Calculations on GaCuBaP2 [I-4m2, No. 119] with DFT (PBEsol) yield a cell length a of 3.902 angstrom, a c of 13.05 angstrom, a volumetric mass density of 5.559 g cm⁻³ and an average nearest-neighbor distance ⟨dNN⟩ of 2.603 angstrom.

Calculations on MoW2S6 [P3m1, No. 156] (+3% (0001) biaxial strain) with r2SCAN+D3(BJ) yield a cell length a of 3.265 angstrom, a c of 18.26 angstrom, a volumetric mass density of 6.461 g cm⁻³, an average nearest-neighbor distance ⟨dNN⟩ of 2.426 angstrom, a shortest S–X distance (X in the first shell) of 2.424 angstrom and a longest S–neighbour distance in the first coordination sphere of 2.427 angstrom.

With DFT-LDA, we obtain for a free-standing 2D crystal of PtSnZr2Se8 a cell length a of 7.401 angstrom, a unit-cell parameter b of 12.68 angstrom, an average nearest-neighbor distance ⟨dNN⟩ of 2.561 angstrom and a thickness d from the bottommost to the topmost atom of 3.226 angstrom.

Calculations on GaCu2Ag3Ni2 [Pmmm, No. 47] (at 3 GPa) with DFT (PBE) yield a cell length a of 3.798 angstrom, a unit-cell parameter b of 4.019 angstrom, a c of 7.264 angstrom, a volumetric mass density of 9.552 g cm⁻³, an average nearest-neighbor distance ⟨dNN⟩ of 2.604 angstrom and a shortest Cu–X distance (X in the first shell) of 2.613 angstrom.

Calculations on rhombohedral BiFeO3 [R3c] with DFT (PBE) yield a cell length a of 5.619 angstrom, a c of 14.01 angstrom, a volumetric mass density of 8.135 g cm⁻³, an average nearest-neighbor distance ⟨dNN⟩ of 2.026 angstrom, a shortest Fe–X distance (X in the first shell) of 1.955 angstrom and a longest Fe–neighbour distance in the first coordination sphere of 2.167 angstrom. When it is measured, a = 3.965 Å (rhombohedrally distorted perovskite, 300 K) and the density is 8.4 g/cm³.

Calculations on FeB2N3 [R32, No. 155] (-2.4% (0001) biaxial strain) with rev-vdW-DF2 yield a cell length a of 4.373 angstrom, a c of 18.97 angstrom, a volumetric mass density of 3.791 g cm⁻³, an average nearest-neighbor distance ⟨dNN⟩ of 1.491 angstrom, a shortest Fe–X distance (X in the first shell) of 1.748 angstrom and a longest Fe–neighbour distance in the first coordination sphere of 1.748 angstrom.

Calculations on ordered Ga0.5Al0.5N [Pm, No. 6] (+1.2% (010) biaxial strain) with DFT (PBEsol) yield a cell length a of 7.545 angstrom, a unit-cell parameter b of 3.124 angstrom, a c of 7.547 angstrom, a volumetric mass density of 4.667 g cm⁻³, an average nearest-neighbor distance ⟨dNN⟩ of 1.918 angstrom and a shortest Ga–X distance (X in the first shell) of 1.942 angstrom.

With DFT (PBE), we obtain for ordered InP0.5Sb0.5 [P3m1, No. 156] a cell length a of 4.440 angstrom, a c of 7.332 angstrom, a volumetric mass density of 5.074 g cm⁻³ and an average nearest-neighbor distance ⟨dNN⟩ of 2.662 angstrom.

Calculations on CrMoW2C4 [Pmm2, No. 25] (-1.5% (001) biaxial strain) with DFT (PBEsol) yield a cell length a of 2.818 angstrom, a unit-cell parameter b of 5.467 angstrom, a c of 4.979 angstrom, a volumetric mass density of 12.20 g cm⁻³, an average nearest-neighbor distance ⟨dNN⟩ of 2.113 angstrom and a shortest Cr–X distance (X in the first shell) of 2.085 angstrom.

With DFT (PBEsol), we obtain for ZrSnSr2O6 [P4/mmm, No. 123] (at 12 GPa) a cell length a of 5.648 angstrom, a c of 4.019 angstrom, a volumetric mass density of 6.232 g cm⁻³, an average nearest-neighbor distance ⟨dNN⟩ of 2.160 angstrom, a shortest O–X distance (X in the first shell) of 1.984 angstrom and a longest O–neighbour distance in the first coordination sphere of 2.010 angstrom.

Calculations on Ga4TeSeS2 [P3m1, No. 156] (-2% (0001) biaxial strain) with PBE+D3(BJ) yield a cell length a of 3.700 angstrom, a c of 16.00 angstrom, a volumetric mass density of 4.809 g cm⁻³, an average nearest-neighbor distance ⟨dNN⟩ of 2.434 angstrom, a shortest Te–X distance (X in the first shell) of 2.588 angstrom and a longest Te–neighbour distance in the first coordination sphere of 2.588 angstrom.

With r2SCAN meta-GGA, we obtain for Cu3Ba2LuO6 [P4/mmm, No. 123] (+0.8% [001] uniaxial strain) a cell length a of 3.827 angstrom, a c of 12.01 angstrom, a volumetric mass density of 6.948 g cm⁻³, an average nearest-neighbor distance ⟨dNN⟩ of 2.070 angstrom, a shortest Cu–X distance (X in the first shell) of 1.806 angstrom and a longest Cu–neighbour distance in the first coordination sphere of 1.921 angstrom. As measured, unstrained Cu3Ba2LuO6 (P4/mmm) has a = 3.84, c = 11.841 Å (diffraction).